Cu2BiScSe4 [Amm2, No. 38] by PET-OMAD-S (machine-learned potential) => cell volume per atom 24.2 Å³/atom
C38H22 [P21/c, No. 14] by r²SCAN+rVV10 => calculated minimum direct energy gap 1.556 eV
BeCd5Se6 [P3m1, No. 156] by HSE06 hybrid DFT => calculated energy gap 1.68 eV
C16H11BrO [P21/c, No. 14], 3 GPa by r²SCAN+D3(BJ)-ATM => cell volume per atom 8.9 Å³/atom; vs lab value: C16H11BrO (P21/c) at ambient pressure: volume = 10.64 Å³/atom (153 K, diffraction)